Within r²SCAN, Mg2Si2P3Sb (space group No. 5) (same cell size and shape as Mg2Si2P3As) (remark: doubtful) is found to have a mean electronic dielectric constant ε_∞ of 8.779 and a zero-frequency electronic refractive index (directional average) of 2.963. NaLiTiTeO6 (space group No. 146) was studied in PBEsol, where its mean electronic dielectric constant ε_∞ equals 3.947, its zero-frequency electronic refractive index (directional average) equals 1.987 and its linear birefringence (e-ray index minus o-ray index) equals -0.411. SrMgTi2O6 (space group Fm-3m) was studied in r²SCAN, where its mean electronic dielectric constant ε_∞ equals 5.615, its zero-frequency electronic refractive index (directional average) equals 2.370 and its linear birefringence (e-ray index minus o-ray index) equals 0.000. BaCa2ZnO4 (space group No. 65) was studied in r²SCAN, where its mean electronic dielectric constant ε_∞ equals 4.102 and its zero-frequency electronic refractive index (directional average) equals 2.025. Rb2Na2ZrS3Se (space group P1) was studied in PBEsol, where its mean electronic dielectric constant ε_∞ equals 3.170 and its zero-frequency electronic refractive index (directional average) equals 1.780. Within PBEsol, ScAgSeTe (space group No. 166) (external pressure of 0.5 GPa) (remark: doubtful) is found to have a mean electronic dielectric constant ε_∞ of 13.90 and a zero-frequency electronic refractive index (directional average) of 3.729. half-Heusler NbIrGe was studied in PBEsol (remark: doubtful), where its mean electronic dielectric constant ε_∞ equals 21.58 and its zero-frequency electronic refractive index (directional average) equals 4.646. Within r²SCAN, MgCdZnSe3 (space group No. 8) is found to have a mean electronic dielectric constant ε_∞ of 5.572 and a zero-frequency electronic refractive index (directional average) of 2.361. SrGeSSe (space group No. 123) was studied in PBEsol (remark: doubtful), where its mean electronic dielectric constant ε_∞ equals 17.75 and its zero-frequency electronic refractive index (directional average) equals 4.213. Within PBEsol, CaMgH2N2 (space group No. 58) is found to have a mean electronic dielectric constant ε_∞ of 5.037 and a zero-frequency electronic refractive index (directional average) of 2.244. Within r2SCAN+D3(BJ)-ATM, m-LaNbO4 (-1% equibiaxial strain in (010)) is found to have a mean electronic dielectric constant ε_∞ of 4.433 and a zero-frequency electronic refractive index (directional average) of 2.105. In the lab, unstrained LaNbO4 (C2/c) shows a refractive index of 2.087 (at 589 nm, least principal value). Within r2SCAN+D3(BJ), Mg2AlIn3O8 (space group R-3m) (on the lattice of Mg2AlGa3O8) is found to have a mean electronic dielectric constant ε_∞ of 3.374, a zero-frequency electronic refractive index (directional average) of 1.837 and a linear birefringence (e-ray index minus o-ray index) of 0.001. Cd2Zn3S2Se3 (space group No. 44) (-2.25% strain applied along the [010] axis) was studied in PBEsol (remark: doubtful), where its mean electronic dielectric constant ε_∞ equals 7.189 and its zero-frequency electronic refractive index (directional average) equals 2.681. KAuICl (space group Cm) was studied in r²SCAN, where its mean electronic dielectric constant ε_∞ equals 2.567 and its zero-frequency electronic refractive index (directional average) equals 1.602. Within PBEsol, Be3CdSe2Te2 (space group No. 5) is found to have a mean electronic dielectric constant ε_∞ of 7.417 and a zero-frequency electronic refractive index (directional average) of 2.724. MgCd2Te3 (space group Cmc21) was studied in PBEsol (remark: doubtful), where its mean electronic dielectric constant ε_∞ equals 7.308 and its zero-frequency electronic refractive index (directional average) equals 2.703. Within PBEsol, zincblende BeSe (+1% equibiaxial strain in (001)) is found to have a mean electronic dielectric constant ε_∞ of 6.108, a zero-frequency electronic refractive index (directional average) of 2.471, a linear birefringence (e-ray index minus o-ray index) of -0.015 and a lowest q = 0 optical phonon frequency ν_opt (minus sign if imaginary) of 500.1 cm^-1. As measured, unstrained BeSe (F-43m) has an electronic permittivity of 6.1. Within LDA, KNaNb2O6 (space group No. 6) is found to have a mean electronic dielectric constant ε_∞ of 5.476 and a zero-frequency electronic refractive index (directional average) of 2.340. Experiment gives KNaNb2O6 (alloy, Amm2) an electronic permittivity of 4.8 (99% dense, 295 K, oscillator fit to infrared reflectivity and THz spectra). Experiment gives Na0.5K0.5NbO3 (alloy, Amm2) a refractive index of 2.247 (film, at 670 nm, in the basal plane, 298 K, waveguide refractometry). Within PBEsol, Zn6SnO8 (space group No. 225) (remark: doubtful) is found to have a mean electronic dielectric constant ε_∞ of 4.970 and a zero-frequency electronic refractive index (directional average) of 2.229. BeMgCd2Se4 (space group No. 111) was studied in PBEsol, where its mean electronic dielectric constant ε_∞ equals 6.528, its zero-frequency electronic refractive index (directional average) equals 2.555 and its linear birefringence (e-ray index minus o-ray index) equals 0.021. Within r2SCAN+D3(BJ)-ATM, InP (space group No. 136) (remark: doubtful) is found to have a mean electronic dielectric constant ε_∞ of 8.885 and a zero-frequency electronic refractive index (directional average) of 2.981. When InP (F-43m) is measured, the electronic permittivity is 9.61 (300 K) and the refractive index is 3.549 (at 619.9 nm, spectroscopic ellipsometry). MoO3 (space group No. 173) (-2.4% equibiaxial strain in (10-10)) was studied in HLE16, where its mean electronic dielectric constant ε_∞ equals 6.140 and its zero-frequency electronic refractive index (directional average) equals 2.478. As measured, unstrained MoO3 (Pnma) has an electronic permittivity of 5.31 and a refractive index of 2.3. Within PBEsol, Cs3RbO4 (space group No. 5) is found to have a mean electronic dielectric constant ε_∞ of 3.268 and a zero-frequency electronic refractive index (directional average) of 1.808. Within LDA, CsNa2SbSe4 (space group No. 121) is found to have a mean electronic dielectric constant ε_∞ of 4.646 and a zero-frequency electronic refractive index (directional average) of 2.155.